DFT-r2SCAN predicts that CrGe$_{4}$ [P-3m1] has a formation energy from the elements of 0.04 eV atom⁻¹.
DFT-r2SCAN predicts that Co3Pd4 [I4/mmm] (remark: the magnetic order is undecided) has a max. atomic moment of 2.14 μB, a saturation magnetic polarisation J$_{s}$ of 0.89 T, a magnitude of the spin polarisation P at the Fermi energy of 67 % and an E(lowest non-FM order) − E(FM) of 4 meV per magnetic atom.
G0W0 with the Wannier-Mott model (from r2SCAN) gives InGaS3 [Pnnm] (remark: estimated for the indirect exciton, with the direct one at 3.06 eV, and with the binding by the Wannier-Mott model) a computed G0W0+BSE optical gap of 2.94 eV. Experimentally, InGaS3 (P61) has a band gap of 2.73 eV (imaging spectroscopic ellipsometry).
DFT-r2SCAN predicts that Cs5Ca10Br2Cl2F21 [C2] has a magnetic moment of 0.00 Bohr magnetons per atom.
DFT-r2SCAN predicts that KTa$_{36}$W$_{4}$Te$_{10}$ [I4/m] (no spin) has a mean atomic volume of 22.0 Å³ per atom.
r2SCAN+DMFT at 600 K, paramagnetic gives Mn$_{3}$SiO$_{8}$ [C2/m] (double counting: following, kelvin: 600) a band gap of the paramagnetic state from DMFT of 1.8 eV, a largest persistent on-site moment along one axis in the paramagnetic DMFT solution of 2.92 μB and a maximum DMFT instantaneous local moment √⟨m_z²⟩ of 3.11 μB.
DFT-r2SCAN gives Hf$_{3}$CdB$_{4}$ [P-6m2] a shear modulus μ of 99 GPa and an elastic modulus of 249 GPa.
DFT-HSE06 gives NaGaH4 [I41/a] a computed energy gap of 4.90 eV.
PBE0 predicts that silver(II) fluoride (AgF$_{2}$) [P4$_{1}$2$_{1}$2] has a formation energy from the elements of -1.16 eV atom⁻¹. When AgF2 (Pbca) is measured, the formation enthalpy is -87.3 kcal/mol (298 K).
DFT-PBEsol gives the (210) surface of Mo3Fe [Pm-3n] an electron work function of 4.50 eV.
r2SCAN+U+rVV10 gives molybdenum trifluoride (MoF$_{3}$) [R-3c] a magnetic moment of 0.00 Bohr magnetons per atom.
DFT-HSE06 gives TlBaF$_{5}$ [C2/c] a computed smallest direct band-gap energy E$_{g}$,dir of 5.02 eV.